Calculated properties

NaAlMo2O8 (P-3m1, no. 164) by mBEEF => atomic volume 14.0 Å³/atom [observed: NaAlMo2O8 (C2/c): volume 14.07 Å³/atom (diffraction)]
HfMoGe (Pnma, no. 62) by DFT (r2SCAN) => atomic volume 17.1 Å³/atom
NiB (Cmcm) by r2SCAN-L => atomic volume 8.0 Å³/atom [observed: volume 8.02 Å³/atom (diffraction)]
NiNbTe (P3m1, no. 156) by DFT (LDA) => atomic volume 17.4 Å³/atom